Ba2CoRuO6 (#12) by r2SCAN+U -> electron band mass 35.00 m_0
GdIrSi3 (#107) by r²SCAN -> bulk modulus K 137 GPa
Na3Y(BO3)2 (P21/c) by r²SCAN -> average volume per atom 12.1 Å³/atom [experimental value: volume = 12.17 Å³/atom (diffraction)]
Sr2Co3O8 (#2) by r2SCAN+U -> average Sr Bader charge 1.64 e, average Co Bader charge 1.66 e, average O Bader charge -1.03 e
SmCrO4 (I4122) by r2SCAN+U (remark: 4f levels left out; 4f moments left out) -> dE_g/dP 2.6 meV/GPa, calculated hydrostatic deformation potential of the gap (dE_g/dlnV) -0.33 eV, calculated dE_g^dir/d ln V 0.24 eV, logarithmic derivative of the magnetic moment with respect to volume 0.36, bulk modulus (K) 130 GPa
Mg6AuZn2 (#164) by r²SCAN -> average Mg Bader charge 1.30 e, average Au Bader charge -2.54 e, average Zn Bader charge -2.62 e
TlCd3O4 (Pmn21) by r²SCAN -> ε_1 at 633 nm 2.4, imaginary part of the dielectric constant at a wavelength of 633 nm 2.6
Ag3AsSe4 (#121) by HSE06 -> calculated band-gap energy 0.62 eV
Ag6Cl5F (#12) by r²SCAN -> average volume of silver atoms by Bader partitioning 18.9 Å³, average volume of chlorine atoms by Bader partitioning 23.0 Å³, average volume of fluorine atoms by Bader partitioning 12.7 Å³
La2Ti2O7 (#12) by r²SCAN -> formation energy from the elements -3.55 eV atom⁻¹
KBi3O4Cl2 (Cmcm) by r²SCAN -> conduction-band effective mass along a 0.34 m_0, c-axis electron effective mass 0.38 m_0, electron effective mass along b 1.0 m_0
Rb3Ce2ScS6 (#12) by HSE06 -> calculated band-gap energy 2.81 eV
TlMnBr6 (#12) by HSE06 -> calculated band-gap energy 1.09 eV
Ba3YMo2O9 (#8) by r2SCAN+U -> electron effective mass along b 4.0 m_0, effective electron mass at 3° to the ab-plane normal 5.4 m_0, effective mass m_n* for electrons 3° away from the a axis 24 m_0
Ru2ZnGa2 (#127) by r²SCAN -> magnitude of the Zn quadrupole coupling constant 32.1 MHz, highest ν_NQR(Zn) 9.62 MHz, Ga-site V_zz 4.17 ×10²¹ V/m², asymmetry parameter η of the Ga EFG tensor 0.38, magnitude of the Ga quadrupole coupling constant 17.2 MHz, highest ν_NQR(Ga) 8.83 MHz
Mg14NbCu (#187) by r²SCAN -> average volume of magnesium atoms by Bader partitioning 15.2 Å³, average volume of niobium atoms by Bader partitioning 81.5 Å³, average volume of copper atoms by Bader partitioning 40.3 Å³
YPd4CuGa2 (#166) by r²SCAN -> width of the hyperbolic region 0.00 eV, average interband ε₂ between 800 and 2500 nm 31
Y3Pd4In2 (#12) by r²SCAN -> Pd–Pd nearest-neighbor distance 2.71 Å, minimum Pd–In interatomic distance 2.73 Å, minimum Y–Pd interatomic distance 2.82 Å
Ba2PtNpO6 (C2/m) by r2SCAN+U -> ΔE_hull 38 meV/atom, mass density 8.17 g/cc
YIr6Ge4 (P-6m2) by r²SCAN -> plasma frequency 2.59 eV, RMS Fermi velocity 3.41 ×10⁵ m/s, product of resistivity and mean free path 29.4 ×10⁻¹⁶ Ω m², lowest free-carrier plasma energy 2.34 eV, maximum plasma frequency 3.04 eV, ρλ product along the best axis 24.1 ×10⁻¹⁶ Ω m²
C13H11N3O3 (#7) by r2SCAN+rVV10 -> electron eff. mass (24° off the (100) normal) 1.2 m_0, m_e* along [10−1] 3.3 m_0, electron effective mass along b 6.8 m_0
B1 ScP by HSE06 -> calculated band-gap energy 0.00 eV [experimental value: band gap = 1.1 eV (p to d gap)]
Cs3Tb2YSe6 (#12) by r2SCAN+rVV10 -> average volume per atom 32.0 Å³/atom
Y3Mg3Ir2Zn (#189) by r²SCAN -> width of the hyperbolic region 0.00 eV, average interband ε₂ between 800 and 2500 nm 43